Compound & Symmetry & expt. & Theory & Remark & Result \\
\hline
Cs3Ba2NpS6 & C2/m & - & r²SCAN+rVV10 & - & conduction-band effective mass 6.80 m0 \\
ScAcO$_{3}$ & Imma & - & DFT-r2SCAN & - & conduction-band effective mass 0.97 m0 \\
RhLaBa$_{2}$ & P4/nmm & - & DFT-r2SCAN & - & Rh 4d PDOS per atom integrated over occupied states 8.6; centroid of the occupied Rh 4d PDOS (E$_{F}$ = 0) -2.22 eV \\
ThPdBa$_{2}$O$_{6}$ & Fm$\bar{3}$m & - & DFT-r2SCAN & - & shortest Pd–O bond length 2.01 Å; shortest Th–O bond length 2.25 Å; shortest Ba–O bond length 3.01 Å \\
CuTi$_{2}$O$_{10}$P$_{2}$ & P2$_{1}$/c & - & DFT-r2SCAN & - & net magnetization 0.0 μB per atom \\
ordered Hf$_{0.5}$Zr$_{1.5}$Bi & Cmmm & - & DFT-r2SCAN & - & absorption cross section per unit volume of a small sphere in water from 400 to 700 nm 14 μm²/μm³; absorption cross section per unit volume of a small sphere in water from 700 to 1350 nm 4.7 μm²/μm³ \\
Al$_{2}$Ru$_{3}$Si$_{3}$ & P$\bar{1}$ & - & DFT-r2SCAN & - & cell volume per atom 14 Å³ per atom \\
Ga$_{2}$Rh$_{4}$Mg$_{5}$ & P$\bar{1}$ & - & DFT-r2SCAN & - & calculated energy band gap 0.0 eV \\
BiCa$_{5}$ & Cmmm & - & DFT-r2SCAN & - & cell volume per atom 36 Å³ per atom \\
Lu2PuO6 & Immm & - & r²SCAN shifted to the HSE06 gap & - & calculated absorption onset relative to the band gap 0.21 eV; direct absorption edge (α = 10 μm⁻¹) 2.54 eV; optical absorption coefficient for vertical transitions at a wavelength of 589 nm 1.8 per μm; ideal solar cell efficiency η (thickness L = 0.5 μm, direct absorption) 20.1 % \\
CrAg$_{3}$Cl$_{8}$ & C222 & - & r²SCAN+U+rVV10 & - & mean Ag Bader volume 17.1 Å3; mean Cr Bader volume 9.1 Å3; mean Cl Bader volume 27.3 Å3 \\
TiYSbO$_{6}$ & P312 & - & r²SCAN shifted to the HSE06 gap & - & direct absorption edge (α = 1 μm⁻¹) 4.86 eV; calculated absorption onset relative to the band gap 0.22 eV; direct absorption edge (α = 10 μm⁻¹) 5.12 eV; optical absorption coefficient for vertical transitions at a wavelength of 589 nm 0.00 per μm; ideal solar cell efficiency η (thickness L = 0.5 μm, direct absorption) 0.0 % \\
C9H8BrN3O & P-1 & - & r²SCAN+rVV10 shifted to the HSE06 gap & - & direct absorption edge (α = 1 μm⁻¹) 4.29 eV; calculated absorption onset relative to the band gap 0.11 eV; direct absorption edge (α = 10 μm⁻¹) 4.33 eV; optical absorption coefficient for vertical transitions at a wavelength of 589 nm 0.00 per μm; ideal solar cell efficiency η (thickness L = 0.5 μm, direct absorption) 0.0 % \\
Ba4LaTi5O15 & C2/m & - & DFT-HSE06 & - & largest sphere-integrated Ti moment magnitude 0.16 Bohr magnetons \\
Cu$_{3}$Ag$_{2}$Cl$_{8}$ & P$\bar{1}$ & - & DFT-r2SCAN & - & conduction-band effective mass 12.00 m0 \\
Sn$_{4}$Pd$_{3}$MnLa$_{2}$ & P$\bar{4}$m2 & - & DFT-r2SCAN & - & magnitude of C$_{Q}$(Mn) 8.05 MHz; highest nuclear quadrupole resonance frequency of manganese 2.42 MHz \\
NiPtAl2 & P4/mmm & - & DFT-r2SCAN & - & real relative permittivity (n² − k²) at 633 nm 3.1; ε$_{2}$ at 633 nm 17 \\
Pt$_{6}$Sr$_{2}$BAs & I4mm & - & DFT-r2SCAN & - & unscreened Drude plasma energy 3.57 eV; smallest principal value of unscreened ħω_p 3.31 eV; lowest bulk plasmon energy 13.82 eV; localized surface plasmon resonance quality factor −ε$_{1}$/ε$_{2}$ at 633 nm 0.06; percentage of solar radiation absorbed by an opaque slab 43 %; visible transmittance T$_{vis}$ at a film thickness of 10 nm 19 % \\
SrSn4 & Cmcm & volume = 28.32 Å³/atom (293 K, diffraction) & DFT-r2SCAN & - & cell volume per atom 29 Å³ per atom \\
LiTeO$_{2}$Br & P2$_{1}$/m & - & r²SCAN+rVV10 & - & cell volume per atom 17 Å³ per atom \\
BaAlBO4 & Cm & - & DFT-r2SCAN & elastically unstable & stiffness matrix element C$_{46}$ -45.6 GPa \\
SrRuB$_{2}$O$_{6}$ & R$\bar{3}$ & - & DFT-r2SCAN & - & bulk elastic modulus 123 GPa \\
PuLiCl$_{5}$ & C2/c & - & DFT-HSE06 & - & calculated energy band gap 2.6 eV \\
AuLa & Pnma & - & DFT-r2SCAN & - & Bader partial charge averaged over La sites 1.47 e; Bader partial charge averaged over Au sites -1.47 e \\
Mn$_{5}$Li$_{5}$O$_{12}$ & C2/m & - & r²SCAN+U & - & max. atomic-sphere spin moment m$_{s}$ 3.30 Bohr magnetons \\
C14H10N2O2 & P-1 & - & r²SCAN+rVV10 & - & mean C Bader volume 9.3 Å3; mean H Bader volume 6.2 Å3; mean O Bader volume 16.7 Å3; mean N Bader volume 15.9 Å3 \\
TaRbTeO$_{6}$ & P$\bar{3}$1c & - & DFT-r2SCAN & - & cell volume per atom 17 Å³ per atom \\
IrAuSe$_{2}$ & R$\bar{3}$m & - & DFT-r2SCAN & - & principal component of the electric field gradient at the selenium site 5.44 ×10²¹ V/m²; η$_{Q}$(Se) 0.00 \\
Li$_{3}$Fr$_{2}$At$_{5}$ & C2/m & - & r²SCAN+rVV10 & - & shortest Li–At bond length 2.81 Å; shortest Fr–At bond length 3.92 Å \\
Co$_{7}$Fe$_{2}$Hf$_{3}$ & R$\bar{3}$m & - & DFT-r2SCAN & - & Fe magnetic moment 2.72 Bohr magnetons \\
Sc5TaRu6 & Cmmm & - & DFT-r2SCAN & - & Sc 3d PDOS at E$_{F}$ (states/eV/Sc atom) 0.40; Ta 5d PDOS at E$_{F}$ (states/eV/Ta atom) 0.58; Ru 4d PDOS at E$_{F}$ (states/eV/Ru atom) 0.43 \\
ZnAuCa$_{3}$ & C2/m & - & DFT-r2SCAN & - & visible transmittance T$_{vis}$ at a film thickness of 10 nm 51 %; hyperbolic window width 0.00 eV; average interband ε₂ between 800 and 2500 nm 35 \\